{"formula": "orthorhombic SiCO₄", "sg": "Cmmm, No. 65", "case": "at a pressure of 20 GPa", "xc": "MACE-MPA-0+D3(BJ) (machine-learned potential)", "volume per atom [Å3/atom]": 7.0}
{"formula": "cubic perovskite CdKF₃", "xc": "PBEsol", "bulk modulus K [GPa]": 64}
{"formula": "NaLiS2", "sg": "P63/mmc", "xc": "PBEsol", "bulk modulus K [GPa]": 33}
{"formula": "hexagonal HfN", "sg": "P6₃/mmc, No. 194", "xc": "r²SCAN", "DOS at EF [states/eV per atom]": 0.262}
{"formula": "trigonal Nb₂ZrSnS₈", "sg": "P3m1, No. 156", "case": "+0.8% equibiaxial strain in (0001)", "xc": "PBE+D3(BJ)", "calculated band-gap energy [eV]": 0.00}
{"formula": "Cd2ZnSeTe2", "sg": "Imm2", "case": "+3% biaxial strain in the (100) plane", "xc": "SevenNet-0 (machine-learned potential)", "strain energy per atom [meV per atom]": 10.44, "average in-plane normal stress (+ tensile, − compressive) [GPa]": 1.760}
{"formula": "monoclinic Al₃B₅N₈", "sg": "Cm, No. 8", "case": "uniaxial ε_[100] = +2%, ε⊥ = 0", "xc": "HSE06@PBE", "calculated band-gap energy [eV]": 4.71}
{"formula": "In2GaAlO6", "sg": "R3", "xc": "PBEsol", "directionally averaged hole effective mass (harmonic mean) [m_e]": 1.869}
{"formula": "triclinic SnMg₄GeSi₂N₈", "sg": "P1, No. 1", "case": "uniaxial strain ∥ [100]: +1.5%", "xc": "PBEsol", "calculated band-gap energy [eV]": 2.63}
{"formula": "3C-SiC", "sg": "F4̄3m, No. 216", "case": "uniaxial strain ∥ [001]: -1%", "xc": "MACE-MPA-0 (machine-learned potential)", "volume per atom [Å3/atom]": 10.5, "experiment": "unstrained SiC (F-43m): volume 10.35 Å³/atom (diffraction)"}
{"formula": "GaAlAsBi", "sg": "I212121", "xc": "LDA", "bulk modulus K [GPa]": 58}
{"formula": "tetragonal Bi₂Fe₂Sr", "sg": "I4/mmm, No. 139", "xc": "SevenNet-0 (machine-learned potential)", "volume per atom [Å3/atom]": 24.1}
{"formula": "trigonal MoTi₂TaCN₃", "sg": "P3m1, No. 156", "xc": "HSE03", "calculated band-gap energy [eV]": 0.00}
{"formula": "monoclinic Bi₂Sb₂P₃I₃", "sg": "Cm, No. 8", "case": "-0.5% equibiaxial strain in (001)", "xc": "PBE+D3(BJ)", "density of states N(E) averaged over approximately EF ± 0.2 eV [states/eV per atom]": 0.319, "strain energy per atom [meV per atom]": 0.221, "average in-plane normal stress (+ tensile, − compressive) [GPa]": -0.271}
{"formula": "GeHfO4", "sg": "Cmmm", "xc": "MACE-MPA-0 (machine-learned potential)", "min. optical phonon freq. at Γ (imag. as negative) [cm⁻¹]": 134.4}
{"formula": "hexagonal Ni₂Co₅SiGe₃", "sg": "P6̄m2, No. 187", "xc": "PET-OMat-S (machine-learned potential)", "volume per atom [Å3/atom]": 12.1}
{"formula": "orthorhombic ZnCdSiO₄", "sg": "Imma, No. 74", "xc": "SevenNet-0 (machine-learned potential)", "remark": "without LO-TO splitting", "highest-frequency Γ mode without LO–TO splitting [cm⁻¹]": 708}
{"formula": "Pb2HfRuO6", "sg": "P4/mmm", "xc": "SevenNet-0 (machine-learned potential)", "formation energy per atom [eV/atom]": -1.75}
{"formula": "tetragonal Nb₂Hf₃O₁₀", "sg": "I4/mmm, No. 139", "case": "+2.4% equibiaxial strain in (001)", "xc": "r2SCAN+rVV10", "calculated band-gap energy [eV]": 0.00}
{"formula": "tetragonal ordered CrSe₀.₂₅Te₀.₇₅", "sg": "P4mm, No. 99", "xc": "vdW-DF-cx", "remark": "not the ground state", "density of states N(E) averaged over approximately EF ± 0.2 eV [states/eV per atom]": 0.804, "electron spin polarization in an energy window around EF [%]": 56.40, "maximum atom-resolved spin moment [μB]": 0.414}
{"formula": "tetragonal ordered AlP₀.₅As₀.₅", "sg": "P4̄m2, No. 115", "case": "sheared by +3% between the [001] and [110] axes", "xc": "PBE", "calculated min. direct gap [eV]": 1.383}
{"formula": "rhombohedral NbBiLi₂O₆", "sg": "R3̄, No. 148", "case": "(0001)-plane biaxial strain: +1%, cell clamped out of plane", "xc": "r²SCAN", "CBM effective mass [m_e]": 0.67}
{"formula": "CaGaN", "sg": "P4/nmm", "case": "+1.6% biaxial strain in the (001) plane", "xc": "PBE", "density of states N(E) averaged over approximately EF ± 0.2 eV [states/eV per atom]": 0.147}
{"formula": "BaPd5", "sg": "P6/mmm", "case": "+4.5% shear strain between [11-20] and [1-100]", "xc": "PET-MAD-S 1.6 (machine-learned potential)", "strain energy per atom [meV per atom]": 4.354, "shear stress [GPa]": 1.646}
{"formula": "monoclinic Co₂PAs₂Cl", "sg": "P2₁, No. 4", "xc": "PBEsol", "cell length a [Å]": 5.550, "lattice constant b [Å]": 5.554, "c-axis lattice parameter [Å]": 5.592, "mass density [g/cm^3]": 6.438, "average distance from each atom to its closest neighbor [Å]": 2.267, "conventional unit cell angle β [°]": 90.13}
{"formula": "trigonal Sn₂MgCaSrBaO₈", "sg": "P3m1, No. 156", "xc": "MACE-MPA-0 (machine-learned potential)", "remark": "without LO-TO splitting", "highest-frequency Γ mode without LO–TO splitting [cm⁻¹]": 737}
{"formula": "anti-K2NiF4-type Sr₄P₂O", "xc": "revPBE+D3(BJ)", "calculated min. direct gap [eV]": 1.345}
{"formula": "tetragonal AlGa₂In₂N₅", "sg": "I4̄m2, No. 119", "xc": "PBEsol", "cell length a [Å]": 3.288, "c-axis lattice parameter [Å]": 23.48, "mass density [g/cm^3]": 6.099, "average distance from each atom to its closest neighbor [Å]": 1.984}
{"formula": "rhombohedral Pb₄SSeTe₂", "sg": "R3m, No. 160", "case": "+1% equibiaxial strain in (0001)", "xc": "rVV10", "CBM effective mass [m_e]": 0.12}
{"formula": "monoclinic NbYMn₂O₆", "sg": "Cc, No. 9", "xc": "MACE-MPA-0 (machine-learned potential)", "polycrystalline shear modulus in the Voigt-Reuss-Hill approximation [GPa]": 23.70, "isotropic Young's modulus in the Voigt–Reuss–Hill (VRH) scheme [GPa]": 65.98, "VRH Poisson's ratio": 0.392, "aggregate compressional wave velocity VP [km s⁻¹]": 5.431, "polycrystalline transverse sound velocity [km s⁻¹]": 2.287, "Debye temperature (elastic) [K]": 317.9}
{"formula": "hexagonal Al₂NP", "sg": "P6̄m2, No. 187", "xc": "LDA", "remark": "doubtful", "directionally averaged hole effective mass (harmonic mean) [m_e]": 1.152}
{"formula": "orthorhombic ordered Ge₀.₅Si₀.₅O₂", "sg": "C222₁, No. 20", "case": "uniaxial ε_[001] = +2%, ε⊥ = 0", "xc": "GLLB-SC", "directionally averaged hole effective mass (harmonic mean) [m_e]": 3.022}